First-principles data

CeIn3 (space group Pm-3m)
functional: B3LYP
E_f: -0.56 eV atom⁻¹
observed: formation enthalpy = -47.88 kcal/mol (AuCu3 type, 298 K, DTA)

3R-copper(I) chromite
functional: optB88-vdW
E_f: -1.66 eV atom⁻¹
observed: formation enthalpy = -670.8 kJ/mol (delafossite 3R, powder, 298 K, third-law analysis of literature emf data with measured heat capacity)

monoclinic gallium chloride (space group C2/m, no. 12)
functional: PET-OMat (a learned potential that was trained on PBE), at its own relaxed structure and not DFT's
E_f: -1.10 eV atom⁻¹
observed: formation enthalpy = -525 kJ/mol (298 K, thermochemical tables)

type-a potassium trifluorocuprate(II)
functional: LDA
E_f: -2.29 eV atom⁻¹